DFT results

When MgMnC2O6 (space group R-3) (-1.5% biaxial strain in the (10-10) plane) is calculated with DFT (PBEsol), the magnetization M is 0.50 Bohr magnetons per atom.

When D03 Fe$_3$Ga (space group Fm$\bar{3}$m) (at 4 GPa) is calculated with r2SCAN meta-GGA, the magnetization M is 1.90 Bohr magnetons per atom.

When Ni3Zn (space group Pm-3m) is calculated with HSE06 hybrid DFT, the magnetization M is 0.38 Bohr magnetons per atom.

When Fe$_9$Al$_2$Zn (space group P$\bar{3}$m1) is calculated with r2SCAN+rVV10, the magnetization M is 1.84 Bohr magnetons per atom.

We ran r2SCAN+rVV10 on antiperovskite Mn$_3$SnN (space group Pm$\bar{3}$m) and found that its magnetization M is 2.07 Bohr magnetons per atom. Experiment gives it a saturation moment per atom of 0.396 μB (perovskite, ferromagnetic, per Mn atom).

We ran mBEEF on MoZnInF$_6$ (space group P312) and found that its magnetization M is 0.33 Bohr magnetons per atom.

We ran DFT (PBEsol) on Sc$_3$Co$_2$Ga (space group P4/mmm) (-3.6% uniaxial strain along [001], other dimensions held) and found that its magnetization M is 0.11 Bohr magnetons per atom.

When MnGa$_2$S$_2$Se$_2$ (space group P1) is calculated with TASK, the magnetization M is 0.71 Bohr magnetons per atom.

When VCo$_3$Al$_2$ (space group P4/mmm) is calculated with rVV10, the magnetization M is 0.37 Bohr magnetons per atom.

We ran WC on ilmenite TiNiO$_3$ (space group R$\bar{3}$) (remark: not the ground state) and found that its magnetization M is 0.40 Bohr magnetons per atom. In experiments on TiNiO3 (R-3), the saturation moment per atom is 0.446 μB (in a saturating field, 1.5 K, pulsed-field magnetisation).

When Sc2TiTe4 (space group Cmmm) (on the lattice of Sc2HfTe4) is calculated with HSE06 hybrid DFT, the magnetization M is 0.23 Bohr magnetons per atom.

We ran DFT (PBEsol) on MoAu$_3$ (space group Pmmn) and found that its magnetization M is 0.21 Bohr magnetons per atom.

We ran HSE06 hybrid DFT on TbCuP$_2$ (space group I$\bar{4}$m2) and found that its magnetization M is 1.51 Bohr magnetons per atom.

We ran HSE06 hybrid DFT on Hf$_2$VRu (space group P4/mmm) (remark: not the ground state) and found that its magnetization M is 0.74 Bohr magnetons per atom.

We ran rev-vdW-DF2 on L12 FePd$_3$ and found that its magnetization M is 1.07 Bohr magnetons per atom. Measurements on it find a saturation moment per atom of 1.09 μB (Cu3Au type, 0 K, ordered state).

When BaCoF$_6$ (space group R$\bar{3}$m) is calculated with DFT (PBEsol), the magnetization M is 0.12 Bohr magnetons per atom.